{"formula": "PtPd3", "sg": "Cmmm", "xc": "r2SCAN", "bulk modulus B0 [GPa]": 208}
{"formula": "Ga₃AlN₃P", "sg": "R3m", "xc": "SevenNet-l3i5+D3(BJ) (machine-learned potential)", "bulk modulus B0 [GPa]": 136}
{"formula": "NiAs-type platinum monobismuthide", "sg": "P6₃/mmc", "xc": "PET-OMat-S (machine-learned potential)", "bulk modulus B0 [GPa]": 107}
{"formula": "SrRhAs", "sg": "P2₁3", "xc": "SevenNet-0 (machine-learned potential)", "bulk modulus B0 [GPa]": 70}
{"formula": "Nb₄TiC₅", "sg": "R3̄m", "xc": "PET-OMat-S (machine-learned potential)", "bulk modulus B0 [GPa]": 278}
{"formula": "MnAl6Ge2", "sg": "P-62m", "xc": "PBEsol", "bulk modulus B0 [GPa]": 94}
{"formula": "In₂Au₄SbBi", "sg": "Fmmm", "xc": "PET-OMat-S (machine-learned potential)", "remark": "doubtful: it relaxed to a cell whose proportions differ from the given one's by over 8%", "bulk modulus B0 [GPa]": 60}
{"formula": "half-Heusler titanium nickel tin", "sg": "F4̄3m", "measured": "bulk modulus = 124.9 GPa", "xc": "SevenNet-0 (machine-learned potential)", "bulk modulus B0 [GPa]": 123}
{"formula": "CoPtNi₂", "sg": "I4̄m2", "xc": "EAM (force field)", "bulk modulus B0 [GPa]": 201}
{"formula": "thallium(I) telluride", "sg": "P3̄m1", "xc": "PBEsol", "bulk modulus B0 [GPa]": 23}
{"formula": "SrPbHgO₂Cl₂", "sg": "Cm", "xc": "PBEsol", "bulk modulus B0 [GPa]": 44}
{"formula": "LaCoAl₆", "sg": "P4/mmm", "xc": "PBEsol", "bulk modulus B0 [GPa]": 91}
{"formula": "Ni₇Si", "sg": "P6̄m2", "xc": "r2SCAN", "remark": "doubtful", "bulk modulus B0 [GPa]": 222}
{"formula": "HfWO4", "sg": "C2/m", "xc": "PET-OMat-S (machine-learned potential)", "bulk modulus B0 [GPa]": 163}
{"formula": "CaMgAu2Si2", "sg": "P-3m1", "xc": "PET-OMat-S (machine-learned potential)", "bulk modulus B0 [GPa]": 72}
{"formula": "HgZn3Se4", "sg": "P-4m2", "xc": "PBEsol", "bulk modulus B0 [GPa]": 62}
{"formula": "BaSrCa₂Zn₄Ge₄", "sg": "C2/m", "xc": "PET-MAD-S 1.6 (machine-learned potential)", "bulk modulus B0 [GPa]": 52}
{"formula": "In4AlPAs4", "sg": "Imm2", "xc": "PET-OMAD-S (machine-learned potential)", "bulk modulus B0 [GPa]": 58}
{"formula": "TaPd₃", "sg": "Pmmn", "xc": "HSE06", "bulk modulus B0 [GPa]": 225}
{"formula": "Fe₂In", "sg": "P3̄m1", "xc": "r2SCAN", "bulk modulus B0 [GPa]": 130}
{"formula": "NiCu4", "sg": "I4/mmm", "xc": "EAM (force field)", "bulk modulus B0 [GPa]": 133}
{"formula": "Nb₂Cu₃Ni", "sg": "P6₃/mmc", "xc": "MACE-MPA-0 (machine-learned potential)", "bulk modulus B0 [GPa]": 172}
{"formula": "Cs₂NbVS₄", "sg": "P6̄m2", "xc": "SevenNet-0 (machine-learned potential)", "bulk modulus B0 [GPa]": 56}
{"formula": "Pd₃Sn₄", "sg": "C2/m", "xc": "SevenNet-0 (machine-learned potential)", "bulk modulus B0 [GPa]": 88}
{"formula": "ZrPtSi", "sg": "P6̄2m", "xc": "r2SCAN", "bulk modulus B0 [GPa]": 192}
{"formula": "VRh7", "sg": "P-6m2", "case": "on the lattice of VCo7", "xc": "SevenNet-l3i5 (machine-learned potential)", "bulk modulus B0 [GPa]": 209}
{"formula": "IrPd₂NiSi₄", "sg": "Pm", "xc": "MACE-MPA-0 (machine-learned potential)", "bulk modulus B0 [GPa]": 161}
{"formula": "BaPbBr", "sg": "R-3m", "xc": "vdW-DF-cx", "bulk modulus B0 [GPa]": 31}
{"formula": "Li2SrSe2", "sg": "P-3m1", "xc": "WC", "bulk modulus B0 [GPa]": 39}
{"formula": "Cu₂ZnVS₄", "sg": "I4̄", "xc": "PET-OMat-S (machine-learned potential)", "bulk modulus B0 [GPa]": 77}
{"formula": "In₃Al₄AsBi₆", "sg": "R3m", "xc": "PET-OMAD-S (machine-learned potential)", "bulk modulus B0 [GPa]": 42}
{"formula": "ScZrP₂", "sg": "R3̄m", "xc": "r2SCAN", "bulk modulus B0 [GPa]": 121}